Computed values

With r²SCAN, we obtain for Li2O6TeTi (space group #146) a formation energy of -2.25 eV per atom. With LDA, we obtain for CoNi3Si8 (space group #12) a shortest distance from Si to its first shell of neighbours of 2.278 Å and a longest distance from Si to its first shell of neighbours of 2.671 Å. Calculations on InN7Sc6 (space group #71) ([100]–[001] shear strain: +2.25%) with LDA yield a calculated band gap of 0.23 eV. With r2SCAN+rVV10, we obtain for wurtzite AsIn (space group #186) (remark: without LO-TO splitting) a highest zone-center phonon frequency of 215 cm⁻¹. In experiments on AsIn (P63mc), the highest zone-centre phonon is 217.2 cm⁻¹ (nanostructure, 78 K, Raman scattering). Calculations on 2H-CuGaO2 (space group P63/mmc) with LDA yield a shear modulus (Hill average) of 54.74 GPa, a Young's modulus (Hill average) of 148.6 GPa, an elastic constant C11 of 248.2 GPa, an elastic constant C12 of 88.90 GPa and an elastic constant C13 of 114.3 GPa. Calculations on B2CNb3 (space group #38) with GGA-PBEsol yield a density of states within about 0.4 eV of the Fermi level of 0.397 states/eV per atom. Calculations on low quartz (O2Si) ((0001) plane strained biaxially by +3.6%) with GGA-PBEsol yield a mean electron effective mass of 0.51 electron masses. As measured, O2Si (amorphous) has an electron mass of 0.5 m_e (film, tunnelling effective mass, thermally grown thin oxide, Fowler-Nordheim tunnelling). With EAM (force field), we obtain for dhcp Al (space group #194) a volume of 16.9 Å³ per atom. Experimentally, Al (Fm-3m) has a volume of 16.60 Å³/atom (diffraction). Calculations on Ag3Ti5 (space group #38) with GGA-PBE (remark: doubtful) yield a density of states within about 0.2 eV of the Fermi level of 1.030 states/eV per atom. Calculations on Hf2Au3In3 (space group Amm2) with GGA-PBEsol yield a volume of 19.4 Å³ per atom. With r2SCAN+D3(BJ), we obtain for monoclinic NaOH (space group P21/m) (-3% uniaxial strain along [100], other dimensions held) a calculated band gap of 3.48 eV. Calculations on CTlZr2 MAX phase with LDA yield a volume of 17.6 Å³ per atom. With GGA-PBE, we obtain for SnSi5Ge6 (space group Cm) a formation energy of 0.05 eV per atom. With GFN1-xTB (tight binding), we obtain for W3MoS7Se (space group P3m1) (-0.5% uniaxial strain along [1-100]) a hole mass (harmonic mean over directions) of 0.769 m_e, an energy relative to the unstrained cell of 0.249 meV/atom and a uniaxial stress, positive in tension of -0.921 GPa. With GGA-PBE, we obtain for ordered YSc0.5In0.5N2 (space group #160) a hole mass (harmonic mean over directions) of 0.439 m_e. Calculations on LiPdPt6 (space group #123) (uniaxial ε_[001] = -3%, ε⊥ = 0) with GGA-PBE yield a density of states within about 0.2 eV of the Fermi level of 1.015 states/eV per atom, an energy relative to the unstrained cell of 12.44 meV/atom and a uniaxial stress, positive in tension of -8.946 GPa. Calculations on CrN5Ti3Zr (space group #107) with MACE-MPA-0 (machine-learned potential) yield a formation energy of -1.46 eV per atom. With GGA-PBE, we obtain for Ca2FN (space group #164) a mean electron effective mass of 0.38 electron masses. Calculations on ordered Hf0.25Zr0.75O2 (space group #21) ((001) plane strained biaxially by +2.25%) with GGA-PBE (remark: doubtful) yield a hole mass (harmonic mean over directions) of 2.192 m_e. With r²SCAN, we obtain for CGeSn2 (space group #115) ((001) in-plane biaxial strain of +2%, no out-of-plane cell relaxation) a density of states within about 0.2 eV of the Fermi level of 0.094 states/eV per atom, an energy relative to the unstrained cell of 9.192 meV/atom and a mean in-plane stress, positive in tension of 3.364 GPa. Calculations on rock-salt ScN (space group Fm-3m) with r²SCAN yield a Poisson's ratio (Hill average) of 0.189, a longitudinal speed of sound in a polycrystal of 10.12 km/s, a transverse speed of sound in a polycrystal of 6.267 km/s and an elastic Debye temperature of 912.6 K. Measurements on ScN (Fm-3m) find a Debye temperature of 721 K. Calculations on 4H-SeZn ((0001) plane strained biaxially by +1.2%) with GGA-PBEsol (remark: doubtful) yield a static dielectric constant of 10.4. In experiments on unstrained SeZn (zincblende, F-43m), the static permittivity is 9.2. Calculations on Ba4CrO12Re2 (space group #166) with PBE+U yield a largest spin moment on one atom of 2.820 μB. Calculations on CHf2N (space group #6) with r²SCAN yield a formation energy of -1.65 eV per atom.